DFT results

formula & space group & system & method & remark & ω_max(Γ) [cm⁻¹] & experiment \\
\hline
Ca2CuO3 & Immm & -3% uniaxial strain along [100], other dimensions held & r2SCAN & without LO-TO splitting & 659 & unstrained Ca2CuO3 (Immm): highest zone-centre phonon = 670 cm⁻¹ (powder, FTIR transmission) \\
HfMn3P2 & I4mm & - & PBEsol & without LO-TO splitting & 411 & - \\